Calculated properties

[GGA-PBEsol] Ga2CoRu (P4/mmm): theoretical density = 9.980 g/cm3, mean NN distance = 2.512 Å, a-axis lattice constant = 2.931 Å, cell length c = 5.801 Å, mean Ga-site bond distance (CN = 14) = 2.697 Å
[GGA-PBEsol] Pd2V (Immm): theoretical density = 10.53 g/cm3, mean NN distance = 2.663 Å, a-axis lattice constant = 2.701 Å, b-axis length = 3.758 Å, cell length c = 8.197 Å, mean Pd-site bond distance (CN = 12) = 2.700 Å [experimental value: a = 2.75, b = 3.751, c = 8.25 Å (diffraction, on the paper's own axes)]
[GGA-PBEsol] Na2HCl (P4/mmm): theoretical density = 1.772 g/cm3, mean NN distance = 2.681 Å, mean Cl–neighbor distance (6 nearest neighbors) = 2.683 Å, mean H–neighbor distance (6 nearest neighbors) = 2.683 Å
[r²SCAN] CdSe (Fm-3m): theoretical density = 6.897 g/cm3, mean NN distance = 2.845 Å, a-axis lattice constant = 5.691 Å, shortest interatomic distance involving Cd = 2.845 Å [experimental value: CdSe (cadmoselite, wurtzite type, P63mc): density = 5.66 g/cm³ (X-ray density)]
[GGA-PBEsol] HgBeS2 (P3m1): theoretical density = 5.918 g/cm3, mean NN distance = 2.194 Å, a-axis lattice constant = 3.714 Å, cell length c = 6.429 Å, mean Hg-site bond distance (CN = 4) = 2.499 Å
[r²SCAN] RuWTiC (P-6m2): theoretical density = 11.34 g/cm3, mean NN distance = 2.256 Å, a-axis lattice constant = 2.959 Å, cell length c = 13.32 Å, mean Ti-site bond distance (CN = 3) = 2.103 Å
[GGA-PBEsol] AlBNP (P3m1): theoretical density = 3.006 g/cm3, mean NN distance = 1.766 Å, a-axis lattice constant = 3.155 Å, cell length c = 5.305 Å, mean Al-site bond distance (CN = 3) = 1.905 Å
[GGA-PBEsol] γ-VH2, -1.5% biaxial strain in the (001) plane: theoretical density = 4.958 g/cm3, mean NN distance = 1.793 Å, shortest H–neighbor distance in the first coordination shell = 1.793 Å, longest H–neighbour distance in the first coordination sphere = 1.793 Å, strain component in the direction normal to (001) = 1.262 % [experimental value: unstrained VH2 (Fm-3m): density = 4.55 g/cm³]
[GGA-PBEsol] B2NAs (P-4m2): theoretical density = 4.854 g/cm3, mean NN distance = 1.773 Å, a-axis lattice constant = 2.973 Å, cell length c = 4.278 Å, mean B-site bond distance (CN = 2) = 1.703 Å
[r²SCAN] Ni2AuSi (Fm-3m): theoretical density = 11.34 g/cm3, mean NN distance = 2.535 Å, a-axis lattice constant = 5.854 Å, mean Au-site bond distance (CN = 8) = 2.535 Å
[r²SCAN] AgCu3Br4 (Pm-3m): theoretical density = 6.214 g/cm3, mean NN distance = 2.743 Å, a-axis lattice constant = 5.487 Å, mean Ag–neighbor distance (6 nearest neighbors) = 2.743 Å, mean Cu–neighbor distance (6 nearest neighbors) = 2.743 Å
[r²SCAN] InSc2N3 (I4/mmm): theoretical density = 5.738 g/cm3, mean NN distance = 2.237 Å, a-axis lattice constant = 3.222 Å, cell length c = 13.75 Å, mean In-site bond distance (CN = 6) = 2.303 Å
[GGA-PBEsol] face-centered cubic Au: theoretical density = 19.24 g/cm3, mean NN distance = 2.886 Å, a-axis lattice constant = 4.082 Å, mean Au-site bond distance (CN = 12) = 2.886 Å [experimental value: density = 19.3 g/cm³ (native gold), a = 4.079 Å (fcc, 298 K, X-ray diffraction)]
[GGA-PBEsol] TaTiC2 (R-3m): theoretical density = 10.03 g/cm3, mean NN distance = 2.181 Å, a-axis lattice constant = 3.097 Å, cell length c = 15.11 Å, mean Ti-site bond distance (CN = 6) = 2.174 Å
[GGA-PBEsol] AlB2-type ScB2: theoretical density = 3.749 g/cm3, mean NN distance = 2.039 Å, a-axis lattice constant = 3.126 Å, cell length c = 3.484 Å, mean Sc-site bond distance (CN = 12) = 2.508 Å [experimental value: density = 3.67 g/cm³ (AlB2 type, 298 K), a = 3.146, c = 3.518 Å (hexagonal)]
[GGA-PBEsol] Al2Ru (P4/mmm): theoretical density = 5.185 g/cm3, mean NN distance = 2.527 Å, a-axis lattice constant = 4.186 Å, cell length c = 2.834 Å, mean Ru-site bond distance (CN = 10) = 2.589 Å [experimental value: Al2Ru (Fddd): density = 6.206 g/cm³ (X-ray)]
[GGA-PBEsol] Heusler AlCu2Hf: theoretical density = 9.571 g/cm3, mean NN distance = 2.656 Å, a-axis lattice constant = 6.134 Å, mean Hf-site bond distance (CN = 8) = 2.656 Å [experimental value: a = 6.172 Å (L2_1 (Heusler))]
[GGA-PBEsol] BaRu2P2 (I4/mmm): theoretical density = 6.927 g/cm3, mean NN distance = 2.522 Å, a-axis lattice constant = 4.015 Å, cell length c = 11.94 Å, mean Ba-site bond distance (CN = 16) = 3.493 Å
[GGA-PBEsol] delafossite ScCuO2 (R-3m): theoretical density = 4.657 g/cm3, mean NN distance = 1.888 Å, a-axis lattice constant = 3.199 Å, cell length c = 16.96 Å, mean Sc-site bond distance (CN = 6) = 2.106 Å [experimental value: a = 3.216, c = 17.089 Å (3-layer polytype, diffraction)]
[GGA-PBEsol] B2 RuZr: theoretical density = 9.456 g/cm3, mean NN distance = 2.799 Å, a-axis lattice constant = 3.232 Å, mean Zr-site bond distance (CN = 8) = 2.799 Å [experimental value: a = 3.25 Å (diffraction)]
[GGA-PBEsol] BAl2P2As (I-4m2): theoretical density = 3.104 g/cm3, mean NN distance = 2.230 Å, a-axis lattice constant = 3.642 Å, cell length c = 16.26 Å, mean B-site bond distance (CN = 4) = 2.106 Å
[GGA-PBEsol] AlBP2 (P-4m2): theoretical density = 2.636 g/cm3, mean NN distance = 2.110 Å, a-axis lattice constant = 3.470 Å, cell length c = 5.218 Å, mean P-site bond distance (CN = 4) = 2.178 Å
[GGA-PBEsol] NbC (Cmcm): theoretical density = 7.261 g/cm3, mean NN distance = 2.172 Å, a-axis lattice constant = 3.098 Å, b-axis length = 10.03 Å, cell length c = 3.089 Å, mean C-site bond distance (CN = 2) = 2.180 Å [experimental value: NbC (cubic, Fm-3m): density = 7.82 g/cm³ (298 K)]
[GGA-PBEsol] ordered In0.75Ga0.25As (P-4m2): theoretical density = 5.523 g/cm3, mean NN distance = 2.577 Å, a-axis lattice constant = 4.230 Å, cell length c = 11.99 Å, mean As-site bond distance (CN = 4) = 2.594 Å